Simulation summary

Compound	Symmetry	System	Functional	Remark	Maximum local spin moment [Bohr magnetons]	observed
BaNiSe2O8	R-3	-	PBEsol	-	1.582	-
cubic Ag1 Cu4 Dy1	F-43m, No. 216	-	PBEsol	-	4.769	-
tetragonal Al4 Fe5 Si1	P4/mmm, No. 123	(101) surface plane, 8.3 Å film	r2SCAN	-	2.940	-
tetragonal Mo1 O5 V1	P4/n, No. 85	-	HSE06	doubtful	0.979	ordered moment 0.41 μB (for V, 2 K, neutron powder diffraction)